| Formula | Space group | System | Functional | Calculated electronic band gap [eV] | measured |
|---|---|---|---|---|---|
| NbS2F2 | P-1 | - | DFT (r2SCAN) | 1.83 | - |
| Sr3MoO6 | R-3 | - | DD-r²SCANH with spin-orbit coupling | 4.63 | - |
| Sc2CoIn | P4/mmm | - | DFT (PBEsol) | 0.00 | - |
| LiMg | Fd-3m | - | DFT (r2SCAN) | 0.00 | - |
| potassium ditelluride (K2Te2) | P-62m | start: r²SCAN | GW (G0W0 from r²SCAN) | 2.00 | - |
| Ca3Ga2N4 | C2/c | - | r²SCAN+rVV10 | 2.56 | - |
| scandium pyrogermanate (Sc2Ge2O7) | Fd-3m | - | hybrid DFT (HSE06) | 5.60 | - |
| LiAgNb2O6 | Cc | - | hybrid DFT (HSE06) | 3.11 | - |
| TaSbBrF7 | P1 | - | hybrid DFT (HSE06) | 5.01 | - |
| TaNbSe2Br2 | Pmn2_1 | - | hybrid DFT (HSE06) | 1.15 | - |
| LaAgCd | P-6m2 | - | DFT (r2SCAN) | 0.00 | - |
| thallium niobate (TlNbO3) | Pm-3m | - | DFT (r2SCAN) | 0.31 | - |
| Sr2Hf(CN2)4 | Pmna | - | hybrid DFT (HSE06) | 3.99 | - |
| Zr2SnO5 | P2_1/c | - | hybrid DFT (HSE06) | 3.10 | - |
| yttrium carbodiimide (Y2(CN2)3) | C2/m | - | rev-vdW-DF2 | 2.33 | - |
| zinc tetracyanonickelate (ZnNi(CN)4) | P4/nmm | - | hybrid DFT (HSE06) | 4.36 | - |
| PbPtSe2 | P-3m1 | - | hybrid DFT (HSE06) | 0.00 | - |
| cubic rubidium tantalate | - | - | hybrid DFT (HSE06) | 3.46 | - |
| ThAu2Al2 | I4/mmm | - | DFT (r2SCAN) | 0.00 | - |
| gamma-InSe | R3m | - | hybrid DFT (HSE06) | 1.04 | band gap = 1.35 eV (at an unstated temperature, from exciton peaks in transmission) |
| MoZnGa2 | I4/mmm | - | DFT (r2SCAN) | 0.00 | - |
| rosiaite-type calcium metaantimonate | - | - | hybrid DFT (HSE06) | 4.82 | band gap = 5.0 eV (powder, optical) |
| K4Sr2As2O | I4/mmm | - | hybrid DFT (HSE06) | 1.84 | - |
| BaIn6 | Cmmm | - | DFT (r2SCAN) | 0.00 | - |
| CaMn5As4 | C2/m | - | hybrid DFT (HSE06) | 0.69 | - |
| LiLaSiS4 | Ama2 | - | hybrid DFT (HSE06) | 3.55 | band gap = 3.71 eV |
| AlSiTe3 | R-3 | - | G0W0 with spin-orbit coupling | 1.99 | - |
| orthorhombic barium orthosilicate | - | start: r²SCAN | GW (G0W0 from r²SCAN) | 7.47 | - |
| WMoSe2S2 | P-6m2 | start: r²SCAN | GW (G0W0 from r²SCAN) | 1.01 | WMoSe2S2 (alloy, P63/mmc): optical gap = 1.74 eV (nanostructure, UV-Vis absorbance) |
| KZnAs | Pnma | - | HSE06+D3 | 1.34 | - |
| K2BrCl5 | P21/c | - | DD-r²SCANH with spin-orbit coupling | 5.25 | - |
| RbOH·H2O | Cm | - | DFT (r2SCAN) | 4.91 | - |